BaHf(BO3)2 (space group R-3c, rhombohedral) | DFT-PBE | volume per atom: 13 Å^3/atom; vs lab value: BaHf(BO3)2 (R3c): volume = 13.00 Å³/atom (295 K, diffraction)
Ba6V2O11 (space group Pm) | DFT (r2SCAN) | volume per atom: 17 Å^3/atom
InTaO4 (space group Cmcm, orthorhombic) | DFT-PBE | volume per atom: 15 Å^3/atom; vs lab value: InTaO4 (P2/c): volume = 11.98 Å³/atom (diffraction)
PH3 (space group R3m, rhombohedral) | r²SCAN+D4 | volume per atom: 16 Å^3/atom
CoPa2O6 (space group C2/c) | r²SCAN+U | volume per atom: 13 Å^3/atom
BaAgTeF (space group P4/nmm, tetragonal) | hybrid DFT (HSE06) | volume per atom: 25 Å^3/atom
Zr3Cu4Si6 (space group I4/mmm, tetragonal) | DFT-PBE | volume per atom: 15 Å^3/atom; vs lab value: volume = 15.17 Å³/atom (diffraction)
KCuTe (space group P63/mmc) | hybrid DFT (HSE06) | volume per atom: 29 Å^3/atom; vs lab value: volume = 28.57 Å³/atom (diffraction)